At the PBE level, neutral Vac_S (next to 4 Bi and 2 Sb) in a sheet of Bi3S3SbTe3 (calculated in a cell of 20 atoms) (remark: doubtful) shows an ionisation energy of 5.00 eV.
According to r2SCAN, a sheet of Sb2Te2S has an ionisation energy of 4.90 eV.
At the PBEsol level, the orthorhombic vanadium pentoxide (010) surface (Pmmn, orthorhombic) (11.7 Å thick) shows an ionisation energy of 6.66 eV.
At the PBE0@PBE level, the LiCAF (11-20) surface (P312, trigonal) (5.0 Å thick) shows an ionisation energy of 10.56 eV.
According to r2SCAN, the zinc-blende Si0.5Ge0.5 (110) surface (F-43m, cubic) (H-capped slab of thickness 4.0 Å) has an ionisation energy of 5.14 eV.
According to PBE0, the (11-20) surface of 4H-ZnS (P63mc) (9.5 Å film) has an ionisation energy of 7.21 eV. Measurements on ZnS (phase not stated) find an ionisation energy of 7.5 eV.
According to RPBE, the PbSn4Te5 (110) surface (I4/mmm, tetragonal) (6.4 Å thick) has an ionisation energy of 4.13 eV.
At the HSE06+D3(BJ) level, the As6Ga5In (010) surface (Cm, monoclinic) (18.6 Å thick) shows an ionisation energy of 5.27 eV.
According to rSCAN, the C2SiZr (11-20) surface (R3m, rhombohedral) (9.9 Å thick) has an ionisation energy of 3.74 eV.
At the HSE06@PBE level, a freestanding sheet of tungsten disulfide (P63/mmc, hexagonal) (5-layer) shows an ionisation energy of 5.24 eV. In the lab, WS2 (R3m) shows an ionisation energy of 5.74 eV (film, 1 layer).
According to HSE06, the (100) surface of GeSc2Te4 (I-4m2) (8.7 Å film) has an ionisation energy of 4.90 eV.
According to PW91, the (100) surface of KAlF4 (I-4m2) (7.3 Å film) has an ionisation energy of 9.02 eV.
According to HSE06@PBE, the ordered Ge0.25Si0.75 (100) surface (P2/m, monoclinic) (H-capped slab of thickness 6.4 Å) has an ionisation energy of 5.20 eV.
According to rSCAN, a slab cut parallel to the (11-20) plane of ordered In0.5Ga0.5N (ca. 8 Å thick, in the ordered crystal's own setting) has an ionisation energy of 5.64 eV.
According to PBEsol+D3(BJ), a sheet of Ge5SiAsP5 (Cm) (1 layer) (remark: doubtful) has an ionisation energy of 5.63 eV.
According to PBEsol, a freestanding sheet of molybdenum diselenide (-1% in-plane biaxial strain) has an ionisation energy of 5.34 eV.